First-principles data

formula  space group  case  theory  remark  result  measured
KTiSe2  R3m  -  LDA  -  density of states within about 0.2 eV of the Fermi level 0.790 states/eV per atom; mean Fermi velocity 2.428 10⁵ m/s; largest spin moment on one atom 0.000 μB  -
Cd3HgS4  P3m1  on the lattice of Cd3HgSe4  r2SCAN  -  lowest optical phonon at the zone centre (negative if imaginary) 27.00 cm⁻¹  -
In2PSb  #160  -  PET-MAD-S 1.6 (machine-learned potential)  -  formation energy -0.24 eV/atom  -
orthorhombic ZnSb  #61  -1% uniaxial strain along [100]  r2SCAN  -  longest distance from Zn to its first shell of neighbours 2.840 Å; mean transverse strain 0.242 %  -
β-Lu2Si2O7  -  -2.4% uniaxial strain along [100]  PBE0@PBE  -  calculated band gap 7.52 eV  unstrained Lu2Si2O7 (C2/m): optical gap 7.15 eV (10 K, exciton peak in synchrotron VUV luminescence excitation)
Al4SbAs3  #215  -  PET-MAD-S 1.6+D3(BJ) (machine-learned potential)  without LO-TO splitting  highest zone-center phonon frequency 386 cm-1  -
cotunnite-type SrH2  -  -3.6% biaxial strain in the (001) plane, other dimensions held  PBE  -  static dielectric constant 9.4  -
Sr2MnB6O12  R-3  -  PBE+U  -  net magnetic moment 0.24 μB/atom  -